## YScFe2CoIr (Cm, monoclinic)
r2SCAN results
heat of formation: -0.41 eV atom⁻¹

## LiMg2Fe3Te6 (P-31m, trigonal)
r2SCAN results
maximum on-site magnetic moment: 3.45 μB
J_s: 0.00 T
spin polarization ratio at the Fermi energy (absolute value): 0.00 %
energy advantage of parallel spin alignment over the best alternative arrangement: -61 meV per magnetic atom

## Ge2VO6 (C2/c)
r2SCAN+U results
heat of formation: -2.01 eV atom⁻¹

## LiSi2B (P42/nmc)
r2SCAN results
volume: 12.8 Å³ per atom

## Zn6Mn2As2Te5(1 0 1) surface (I-4m2, tetragonal)
r2SCAN+rVV10 results
E_surf: 0.55 J/m2

## ZnGa2TiO6 (Cm, monoclinic)
r2SCAN results
magnetization M: 0.00 Bohr magnetons per atom

## Sc2TiPd4SbTe3 (P-42m)
r2SCAN results
volume: 22.8 Å³ per atom

## InHfSbS5 (C2/m, monoclinic)
r2SCAN+rVV10 results
magnetization M: 0.00 Bohr magnetons per atom

## Ti3CrC (P21/m, monoclinic)
r2SCAN results
heat of formation: -0.41 eV atom⁻¹

## FeRu (R-3m, rhombohedral)
r2SCAN results
magnetization M: 0.00 Bohr magnetons per atom

## CoRu (P63/mmc, hexagonal)
r2SCAN results
maximum spin polarization of the current over all directions: 0.00 %
maximum altermagnetic spin splitting: 0.51 eV
mean altermagnetic band splitting: 0.067 eV
energy by which the lowest altermagnetic ordering is favored over its best non-AM competitor: 5.6 meV per magnetic atom

## TiRuO4 (Pmn21, orthorhombic)
r2SCAN+U results
maximum on-site magnetic moment: 0.92 μB
J_s: 0.00 T
energy advantage of parallel spin alignment over the best alternative arrangement: -98 meV per magnetic atom

## ZrSn2O4 (P4/mmm, tetragonal)
HSE06 results
calculated minimum vertical gap between the valence and conduction bands: 2.66 eV
calculated band-gap energy (incl. SOC): 2.66 eV

## YSbS3 (Pnma, orthorhombic)
rev-vdW-DF2 results
heat of formation: -1.26 eV atom⁻¹

## ZrTi2Mn3 (R3m, rhombohedral)
r2SCAN results
calculated energy gap: 0.00 eV

## LaBiZnO4 (P21), no spin
r2SCAN+rVV10 results
calculated minimum vertical gap between the valence and conduction bands: 3.24 eV

## Cu(OH)Br (P21/c, monoclinic)
r2SCAN+rVV10 results
maximum on-site magnetic moment: 0.62 μB
J_s: 0.00 T
energy advantage of parallel spin alignment over the best alternative arrangement: -4 meV per magnetic atom

## FeCoAu2 (I4/mmm, tetragonal)
r2SCAN results
heat of formation: 0.15 eV atom⁻¹

## Mg4HfN4 (Pnnm)
r2SCAN+rVV10 results
magnetization M: 0.00 Bohr magnetons per atom

## monoclinic silver(II) oxide
r2SCAN+U results
volume: 13.5 Å³ per atom
measured: volume 13.25 Å³/atom (diffraction)

## TaVC2 (R-3m, rhombohedral)
r2SCAN results
calculated energy gap: 0.00 eV

## KNaBa2CrRu2TaO12 (Cmme)
r2SCAN results
bulk modulus B: 179 GPa

## V6Fe12Ga5Ge (Pmmm), (011) surface
r2SCAN results
E_surf: 2.21 J/m2

## Ti2P (Pnnm), (031) surface
r2SCAN results
electron work function: 3.90 eV